chalcopyrite CuGaS2 [I-42d] (-1.5% biaxial strain in the (001) plane) was studied in r²SCAN0, where its calculated bandgap energy equals 3.17 eV. Measurements on unstrained CuGaS2 (chalcopyrite, I-42d) find a band gap of 2.43 eV.
Within PET-MAD-S 1.6 (machine-learned potential), Li2O [P42/mnm] (remark: without LO-TO splitting) is found to have a maximum zone-center phonon frequency (no LO-TO splitting) of 735 1/cm. In experiments on Li2O (antifluorite, Fm-3m), the highest zone-centre phonon is 520 cm⁻¹ (powder, Raman spectroscopy).
MgYRhCu [F-43m, No. 216] was studied in PBEsol, where its formation energy per atom equals -0.37 eV per atom.
Rb<sub>2</sub>KInI<sub>2</sub>Br<sub>2</sub> [P2/m, No. 10] was studied in PBEsol, where its formation energy per atom equals -1.45 eV per atom.
Within LDA, BaSnO<sub>3</sub> [R-3, No. 148] is found to have a calculated bandgap energy of 2.73 eV. As measured, BaSnO3 (cubic perovskite, Pm-3m) has a band gap of 2.97 eV (single crystal, 300 K, STEM-EELS).
Within Stillinger-Weber (force field), zinc-blende CdS [F-43m] (+3% shear strain between [110] and [001]) is found to have an energy relative to the unstrained structure of 3.248 meV atom⁻¹ and a shear stress component of 1.395 GPa.
Within r2SCAN, Sr2AuAl [R3m] (on the lattice of Sr2PdAl) is found to have a N(E) within ~0.2 eV of E<sub>F</sub> of 0.877 states/eV per atom, a ⟨v<sub>F</sub>⟩ of 3.652 10⁵ m/s, a direction-averaged Drude plasma frequency of 3.741 eV, a basal-plane Drude plasma energy ħω_p of 4.317 eV, an orientationally averaged ρλ figure of merit of 18.07 10⁻¹⁶ Ω m² and an in-plane ρλ product of 14.46 10⁻¹⁶ Ω m².
V<sub>8</sub>Pt [I4/mmm, No. 139] was studied in WC, where its calculated bandgap energy equals 0.00 eV.